Within HSE06 hybrid DFT, Ge4Sn2Te3Se3 [C2/m, #12] is found to have a calculated band-gap energy of 0.4 eV.
Fe3Ta2Zr [P4/mmm, #123] (spins ferromagnetic) was studied in HSE06 hybrid DFT, where its calculated band-gap energy equals 0.0 eV.
double perovskite YSr2SbO6 (at 8 GPa) was studied in DD-PBE0, where its calculated band-gap energy equals 7.0 eV.
SnMg6O8 [Fm-3m, #225] (+1.5% biaxial strain in the (001) plane, other dimensions held) was studied in DFT (PBEsol), where its calculated band-gap energy equals 3.6 eV.
HfLa2CaO6 [R-3, #148] was studied in HSE06 hybrid DFT, where its calculated band-gap energy equals 6.0 eV.
A sheet of Hf4Se3Te5 (+1.5% biaxial strain in its plane) was studied in r2SCAN meta-GGA, where its calculated band-gap energy equals 0.4 eV.
Within DFT (PBEsol), Au5Pt [C2/m, #12] is found to have a calculated band-gap energy of 0.0 eV.
Within HSE06 hybrid DFT, Al4Ga2LuP7 [Imm2, #44] (at 0.5 GPa) is found to have a calculated band-gap energy of 1.7 eV.
ZnSnBi2 [Pmmn] (+2% uniaxial strain along [001]) was studied in HSE06 hybrid DFT, where its calculated band-gap energy equals 0.0 eV.
Within vdW-DF3-opt1, In2Mg2S3Te2 [P-3m1, #164] is found to have a calculated band-gap energy of 1.2 eV.
Within DD-r²SCANH, strontium metaniobate (SrNb2O6) [P-31m, #162] (-2.4% biaxial strain in the (0001) plane, other dimensions held) is found to have a calculated band-gap energy of 6.3 eV. When unstrained SrNb2O6 (P21/c) is measured, the band gap is 4.18 eV (powder, UV-vis diffuse reflectance absorption edge).
Hf3SiO [Cmcm, #63] (on the lattice of Ti3SiO) was studied in HSE06 hybrid DFT, where its calculated band-gap energy equals 0.0 eV.
Within TASK, ordered RhIn0.25Al0.75 [P4/mmm, #123] is found to have a calculated band-gap energy of 0.0 eV.
Within HSE06 hybrid DFT, 36H-silicon carbide (+3% uniaxial strain along [0001]) is found to have a calculated band-gap energy of 2.6 eV. Experiment gives unstrained SiC (3C) a band gap of 2.3 eV (indirect; same value listed for 0 K and room temperature).
Within HSE06 hybrid DFT, Sc3SbIn2F14 [Imm2, #44] (at 15 GPa) is found to have a calculated band-gap energy of 4.4 eV.
Mo2PbCaO8 [I-4, #82] was studied in r2SCAN meta-GGA, where its calculated band-gap energy equals 3.0 eV.
Within vdW-DF-C09, Ti2NbNi3Cu3Al3 [Imm2] (at 5 GPa) is found to have a calculated band-gap energy of 0.0 eV.
BaFePtO6 [P-31c] (no spin) was studied in r²SCAN-L, where its calculated band-gap energy equals 0.0 eV.
Within B3PW91, GeI3F [Pnma, #62] (at 4.5 GPa) is found to have a calculated band-gap energy of 3.1 eV.
In5N3As2 [I4/mmm, #139] (at 9 GPa) was studied in OFR2, where its calculated band-gap energy equals 0.0 eV.
Sb2AsS2 [C2/m, #12] (+1.5% biaxial strain in the (100) plane) was studied in DFT-LDA, where its calculated band-gap energy equals 0.3 eV.
ordered Mg0.2Cd0.4Zn0.4O [I-4m2, #119] (+0.8% biaxial strain in the (001) plane) was studied in HSE06 hybrid DFT, where its calculated band-gap energy equals 1.9 eV.
Within DFT-LDA, selenium monosulfide (SeS) [P1, #1] is found to have a calculated band-gap energy of 1.6 eV.
Within DFT (PBEsol), PbZr4C2Se [P-6m2, #187] is found to have a calculated band-gap energy of 0.0 eV.